Computed values

HSE06 gives Zr3In (No. 194) a K0 of 102 GPa.

PBEsol predicts that CsKHgTe (No. 216) (remark: without LO-TO splitting) has a top zone-centre optical mode of 88 cm-1.

LDA gives LiSnAs (No. 156) a DOS within ~0.2 eV of EF of 0.163 states/eV per atom and an average band velocity magnitude at EF of 4.110 10⁵ m/s.

rev-vdW-DF2 predicts that S (No. 12) has a cell volume per atom of 23 A^3/atom. Experimentally, S (Fddd) has a volume of 25.76 Å³/atom (298 K, diffraction).

PET-MAD-S 1.6 (machine-learned potential) predicts that Ga2InAsSb2 (Imm2) (+4.5% uniaxial strain along [001]) has a cell volume per atom of 29 A^3/atom.

LDA predicts that Mg2HfZrN4 (P2/m) has a theoretical band gap Eg of 1.0 eV.

PBEsol gives Bi2O2S (Pnnm) (at 16 GPa) (remark: doubtful) a total (electronic + ionic) dielectric constant of 51.

r²SCAN predicts that Zn4SSeTe2 (I-42m) (remark: without LO-TO splitting) has a top zone-centre optical mode of 275 cm-1.

r²SCAN+D3(BJ) gives BaNaAuF6 (No. 5) an E_f of -2.5 eV atom⁻¹.

PBEsol predicts that RbNa2CuO2 (No. 139) has a lowest zone-center optical phonon frequency (negative if imaginary) of 48.88 cm-1, a ⟨ε∞⟩ of 3.595, a n_avg (long-wavelength limit, mean over directions) of 1.896 and an optical birefringence (extraordinary minus ordinary) of 0.053.

HSE06 gives CoRu3Pd4Si4 (No. 121) a theoretical band gap Eg of 0.0 eV.

TPSS gives In3AlSbP3 (No. 6) (remark: doubtful: it includes the strain energy of another functional's geometry) an E_f of -0.2 eV atom⁻¹.

PBEsol gives CrNi2 (Immm) (on the lattice of MoNi2) a DOS within ~0.2 eV of EF of 1.075 states/eV per atom and an average band velocity magnitude at EF of 2.494 10⁵ m/s.

PBEsol predicts that SrAlGaPo4 (No. 23) has a lowest zone-center optical phonon frequency (negative if imaginary) of 24.65 cm-1.

r²SCAN gives InGaN2 (No. 156) (under 1.5 GPa) (remark: without LO-TO splitting) a top zone-centre optical mode of 670 cm-1.

SevenNet-0 (machine-learned potential) predicts that YRhF6 (R-3) has an elastic constant C44 of 30.28 GPa, a Poisson's ratio (Voigt–Reuss–Hill average) of 0.178, a polycrystalline longitudinal elastic wave velocity vl of 3.424 km/s, a speed of sound (shear waves, polycrystal) of 2.144 km/s and a Debye temperature from elastic constants of 281.4 K.

r²SCAN gives IrPtAl2 (No. 225) a mass density of 13.13 g/cm³, a mean nearest-neighbor separation of 2.627 angstrom, an a-axis length of 6.067 angstrom and an average distance from the Pt site to its 8 nearest neighbors of 2.627 angstrom.

optB88-vdW gives YGa3 (No. 221) a DOS within ~0.2 eV of EF of 0.422 states/eV per atom and an average band velocity magnitude at EF of 7.304 10⁵ m/s.

optB88-vdW gives SrRh2GeP (No. 107) (remark: doubtful: it relaxed to a cell whose proportions differ from the given one's by over 8%) an E_f of -0.9 eV atom⁻¹.

SevenNet-0+D3(BJ) (machine-learned potential) gives Cd2HgBe2Se5 (No. 160) a polycrystalline shear modulus in the Voigt-Reuss-Hill approximation of 13.94 GPa, an aggregate Young's modulus Y (VRH) of 38.75 GPa, an elastic constant C11 of 75.62 GPa, an elastic constant C12 of 47.28 GPa, an elastic constant C13 of 44.18 GPa and an elastic constant C33 of 112.8 GPa.

MS-B86bl gives YSc2Al6 (No. 191) a DOS within ~0.2 eV of EF of 0.394 states/eV per atom.

r²SCAN gives Nb2V2Au3 (No. 156) (remark: not the ground state; doubtful: two programs disagree under PBEsol) a maximum local spin moment of 2.420 μB.

PBEsol+D3(BJ) predicts that SnGe3Se8 (No. 5) has an effective mass of electrons of 0.24 mₑ.

HSE06 gives Pb2TiSe2S2 (Fmm2) a theoretical direct band gap of 2.185 eV and an orientationally averaged effective hole mass (harmonic average) of 0.365 mₑ.